We ran r²SCAN on YAgAl$_{2}$ in Cmcm and found that its crystallographic density D$_{x}$ is 5.28 g/cm^3, its formation energy ΔE$_{cp}$ relative to the most competing phases is 48 meV per atom, its atomization energy per atom is 3.97 eV atom⁻¹ and its density of states at the Fermi level is 0.39 per eV per atom. When a (010) slab of Pd$_{3}$CuGa in Cmcm is calculated with r²SCAN, the work function Φ is 4.85 eV. When a (001) slab of Mg$_{2}$TeO$_{5}$ in Cmcm is calculated with r²SCAN+rVV10, the surface energy is 0.98 J/m². We ran r²SCAN on a (116) slab of Pd$_{4}$Au$_{3}$Ga in I4/mmm and found that its surface energy is 1.34 J/m². We ran HSE06 with spin-orbit coupling on InGa3As4 in P-43m and found that its valence-band-edge valley splitting calculated with HSE06 is 0.000 meV and its offset of the smallest direct gap above the band gap from the HSE06 hybrid functional with spin-orbit interaction is 0.00 eV. When Tb$_{2}$Pt$_{6}$Ga in C2/m is calculated with r²SCAN, the crystallographic density D$_{x}$ is 15.91 g/cm^3, the formation energy ΔE$_{cp}$ relative to the most competing phases is -13 meV per atom and the density of states at the Fermi level is 0.45 per eV per atom. When ZrFe$_{3}$Si$_{2}$ in C2/m is calculated with r²SCAN, the crystallographic density D$_{x}$ is 6.36 g/cm^3, the formation energy ΔE$_{cp}$ relative to the most competing phases is 28 meV per atom, the atomization energy per atom is 5.29 eV atom⁻¹ and the density of states at the Fermi level is 0.40 per eV per atom. We ran HSE on La5Ir2O12 in C2/m and found that its calculated electronic band gap is 0.80 eV. We ran r²SCAN+rVV10, against HSE06's band edges on a Pd dopant on a Ga site in ordered AgGaTe$_{1.5}$S$_{0.5}$ in C2 and found that its donor ionization energy ΔE$_{D}$ from the conduction band edge is 1.09 eV, its acceptor charge transition level referenced to the VBM is 0.71 eV and its ionization energy of the deepest defect level, measured from the nearer band edge is 0.71 eV. When Ta6NbW3 in P4/mmm is calculated with r²SCAN, the average volume per atom is 17.3 Å^3/atom. When Hg$_{2}$ZnSe$_{3}$ in Cc is calculated with r²SCAN+rVV10, the Wulff shape elongation is 1.01, the particle flatness (Wulff model) is 1.01, the fraction of the Wulff shape covered by the predominant {hkl} family is 33 %, the Wulff-shape surface energy Σγ_hkl A$_{hkl}$/ΣA_hkl is 0.377 J/m², the nanoparticle formation energy (size 5 nm) is -0.340 eV atom⁻¹ and the ECS sphericity is 0.90. When HfSe$_{5}$ in Cmcm is calculated with r²SCAN+rVV10, the crystallographic density D$_{x}$ is 6.10 g/cm^3, the formation energy ΔE$_{cp}$ relative to the most competing phases is 29 meV per atom, the atomization energy per atom is 4.12 eV atom⁻¹ and the density of states at the Fermi level is 0.00 per eV per atom. When K$_{3}$BP$_{2}$ in C2/c is calculated with HSE06+D3, the net magnetization is 0.00 μB per atom. We ran G0W0 with spin-orbit coupling on Ba$_{3}$Hf$_{2}$Se$_{7}$ in I4/mmm and found that its calculated electronic band gap is 1.31 eV. We ran r²SCAN on Mn3Ga2Al2 in C2/m and found that its average volume per atom is 14.1 Å^3/atom. We ran r²SCAN on Li$_{4}$GaGe in Amm2 and found that its shear modulus is 34 GPa and its E-modulus is 79 GPa. We ran r²SCAN+rVV10 on Ac(CN$_{2}$)Cl in P2$_{1}$/m and found that its enthalpy of formation is -1.57 eV atom⁻¹. We ran r²SCAN on the (10-110) surface of Ti5CN4 in R-3m (remark: on (1 0 −1 10), O next to Ti, H to N) and found that its E$_{ads}$(dissociated H$_{2}$O, adjacent fragments, r2SCAN) is -0.48 eV. When ordered Hg$_{0.5}$Cd$_{0.5}$Te$_{0.5}$Se$_{0.5}$ in R3m is calculated with HSE, the calculated electronic band gap is 0.40 eV. We ran an optimally tuned hybrid (PBE-based) on Ag2CdSnTe3S in Cm and found that its optimally tuned α$_{SR}$ is 31.1 % and its position variance ⟨r²⟩ − ⟨r⟩² of the tuning Wannier function is 3.22 Å². We ran r²SCAN on melilite-type Ba$_{2}$MgGe$_{2}$O$_{7}$ and found that its crystallographic density D$_{x}$ is 4.71 g/cm^3, its formation energy ΔE$_{cp}$ relative to the most competing phases is -16 meV per atom and its atomization energy per atom is 5.36 eV atom⁻¹. We ran r²SCAN on Ag$_{2}$BeSiTe$_{4}$ in I-4 and found that its crystallographic density D$_{x}$ is 5.64 g/cm^3, its formation energy ΔE$_{cp}$ relative to the most competing phases is -1 meV per atom and its atomization energy per atom is 3.11 eV atom⁻¹. When BaBe$_{2}$Si$_{2}$O$_{7}$ in Pmn2$_{1}$ is calculated with r²SCAN, the average volume per atom is 11.2 Å^3/atom. In the lab, it shows a volume of 11.16 Å³/atom (293 K, diffraction). When ordered Sb$_{2}$Se$_{2.625}$S$_{0.375}$ in P-1 (gap: HSE06, wavelength: 589, thickness: 500) is calculated with an independent-particle absorption spectrum (r²SCAN+rVV10, shifted to HSE06's gap), the calculated offset of the absorption edge above E$_{g}$ is 0.13 eV, the refractive index n (λ = 589 nm) is 5.14 and the Δn(589 nm) is 1.502. When K$_{2}$NaInAs$_{2}$ in Ibam is calculated with r²SCAN+rVV10, the shear modulus is 15 GPa and the E-modulus is 37 GPa. We ran r²SCAN on LiSc$_{3}$Ru$_{2}$ in P4/mmm and found that its enthalpy of formation is -0.45 eV atom⁻¹. When a Sc dopant on a Zr site in ordered PbZr$_{0.625}$Ti$_{0.375}$O$_{3}$ in Pm is calculated with the study of a defect (r²SCAN, against HSE06's band edges, with one trapped carrier's self-interaction removed), the mid-gap defect formation energy in the most favourable chemical-potential limit is -0.26 eV. We ran r²SCAN+rVV10 on Ruddlesden-Popper Ba$_{3}$Zr$_{2}$S$_{7}$ in I4/mmm and found that its enthalpy of formation is -2.21 eV atom⁻¹. We ran the study of adsorption in BEEF-vdW (on RPBE's structures) on a (10-10) slab of TiMoGaC in P-3m1 and found that its σ$_{BEEF}$-vdW(ΔE$_{ads}$(H)) is 0.07 eV, its BEEF-vdW uncertainty in the adsorption energy of OH is 0.30 eV and its standard deviation of E$_{ads}$(H) − E$_{ads}$(OH) over the BEEF-vdW ensemble is 0.26 eV. We ran r²SCAN on Nb6RuZn in Pm-3 and found that its shear modulus is 83 GPa and its E-modulus is 218 GPa. When Cd$_{7}$Si$_{8}$As$_{5}$P$_{12}$ in P1 (no spin) is calculated with r²SCANh, the crystallographic density D$_{x}$ is 4.20 g/cm^3. We ran r²SCAN on alpha-Co$_{2}$SiO$_{4}$ and found that its bulk modulus K is 152 GPa. Measurements on it find a bulk modulus of 147.1 GPa (298 K, isothermal).